Pt4GeSi3 in Cmc21, no. 36, biaxial ε_∥ = +1%, (001) plane by AM05 -> volume 15.3 Å³/atom
ceria (cerium dioxide) in Fm-3m, no. 225, under uniaxial strain of +1.5% in the [111] direction by PBE+D3 -> volume 13.5 Å³/atom [lab value: unstrained CeO2 (Fm-3m): volume = 13.19 Å³/atom (295 K, diffraction)]
ZrCu in P-6m2, no. 187 by PET-OMat-S (machine-learned potential) -> volume 18.0 Å³/atom
TiCoCu2 in P4mm, no. 99, biaxial ε_∥ = +1%, (001) plane by MACE-MPA-0 (machine-learned potential) -> volume 12.8 Å³/atom
TaW3 in Pm-3n, no. 223, biaxial ε_∥ = +2%, (110) plane by EAM (force field) -> volume 17.1 Å³/atom
MnCo2Ni in Pmma, no. 51, under uniaxial strain of +2% in the [010] direction by DFT (PBE) -> volume 11.1 Å³/atom
fcc tantalum by DFT (PBEsol) -> volume 18.3 Å³/atom [lab value: Ta (P-421m): volume = 18.44 Å³/atom (295 K, diffraction)]
Sc5AlN6 in C2/m, no. 12, biaxial ε_∥ = -1%, (001) plane by DFT (PBE) -> volume 10.9 Å³/atom